Calculations on orthorhombic Bi7Ga2O11 (bismuth gallium oxide) (space group Aem2) with r²SCAN yield a volume of 17.1 Å³ per atom. Calculations on TiV2C3 (space group Immm) with r²SCAN yield a volume of 9.3 Å³ per atom. With r²SCAN, we obtain for hexagonal strontium disilicide (space group P63/mmc) a volume of 23.1 Å³ per atom. Measurements on SrSi2 (P4332) find a volume of 23.04 Å³/atom (diffraction). Calculations on monoclinic Ga2Cd3As2Se2S (space group Cm) with r²SCAN yield a volume of 25.4 Å³ per atom. With r²SCAN, we obtain for rhombohedral TiNbC2 (titanium niobium carbide) (space group R-3m) a volume of 10.7 Å³ per atom. Calculations on cubic intermetallic NbV2 (space group Fd-3m) with r²SCAN yield a volume of 15.1 Å³ per atom. Calculations on orthorhombic intermetallic LiLuPt3Be13 (space group Imm2) with r²SCAN yield a volume of 10.0 Å³ per atom. With r²SCAN, we obtain for rhombohedral CaBiF6 (calcium bismuth fluoride) (space group R-3) a volume of 17.7 Å³ per atom. Calculations on orthorhombic La2Cu2O5 (lanthanum copper oxide) (space group Pbam) with r²SCAN yield a volume of 12.4 Å³ per atom. Experiment gives it a volume of 12.53 Å³/atom (diffraction). With r²SCAN, we obtain for orthorhombic La3CuO (lanthanum copper oxide) (space group Pnma) a volume of 24.4 Å³ per atom. Calculations on trigonal Hf2SeS2 (space group P3m1) with vdW-DF-cx yield a volume of 20.7 Å³ per atom. With r2SCAN+rVV10, we obtain for Hg4As3P5 (space group P1) a volume of 24.2 Å³ per atom. With r2SCAN+U, we obtain for monoclinic TiHfCu3LiO6 (space group C2) a volume of 12.0 Å³ per atom. Calculations on rhombohedral LiNaSb2Se4 (space group R-3m) with r²SCAN yield a volume of 24.5 Å³ per atom. With r2SCAN+rVV10, we obtain for orthorhombic SnAg2TeS2 (space group Imm2) a volume of 26.7 Å³ per atom. Calculations on cubic zinc peroxide with r2SCANh yield a volume of 9.6 Å³ per atom. With r²SCAN, we obtain for CrAl4Si2 (space group Cmcm) a volume of 14.7 Å³ per atom. Calculations on tetragonal Mn5SiB2 (space group I4/mcm) with r²SCAN yield a volume of 10.1 Å³ per atom. With r²SCAN, we obtain for tetragonal SrTa2Nb2O6 (strontium tantalum niobium oxide) (space group P4/mmm) a volume of 12.7 Å³ per atom. With r²SCAN, we obtain for tetragonal intermetallic Hf3Co2Cu2Bi4 (space group P-4m2) a volume of 21.3 Å³ per atom. Calculations on cubic Ni6PtO8 (nickel platinum oxide) (space group Fm-3m) with r2SCAN+U+rVV10 yield a volume of 9.8 Å³ per atom. Calculations on cubic YBi3O6 (yttrium bismuth oxide) (space group Ia-3) with r²SCAN yield a volume of 16.5 Å³ per atom. With r²SCAN, we obtain for monoclinic Zr2Mo2C3 (zirconium molybdenum carbide) (space group C2/m) a volume of 13.2 Å³ per atom. Calculations on tetragonal Nb6Ta3H5O7 (space group P4/mmm) with r²SCAN yield a volume of 10.8 Å³ per atom. With r²SCAN, we obtain for orthorhombic titania (space group Pbcn) a volume of 10.3 Å³ per atom. Experimentally, TiO2 (P42/mnm) has a volume of 10.39 Å³/atom (300 K, diffraction). Calculations on tetragonal Cd4BeSe5 (cadmium beryllium selenide) (space group I-4) with r2SCAN+rVV10 yield a volume of 25.6 Å³ per atom. Calculations on orthorhombic Fr2ZrO3 (francium zirconium oxide) (space group Cmce) with PBEsol yield a volume of 25.3 Å³ per atom. With r2SCAN+rVV10, we obtain for orthorhombic HgBeTe2 (mercury beryllium telluride) (space group Pna21) a volume of 27.7 Å³ per atom. With HSE06, we obtain for AgInGaAsS2 (space group Imm2) a volume of 24.1 Å³ per atom. With r²SCAN, we obtain for monoclinic Dy3Fe2B10 (dysprosium iron boride) (space group P2/m) a volume of 10.2 Å³ per atom. With r²SCAN, we obtain for tetragonal Sc2Sr4NaB8O18ICl2 (space group P42nm) a volume of 13.5 Å³ per atom. With r²SCAN, we obtain for trigonal SrB2O3F2 (space group P31m) a volume of 9.8 Å³ per atom.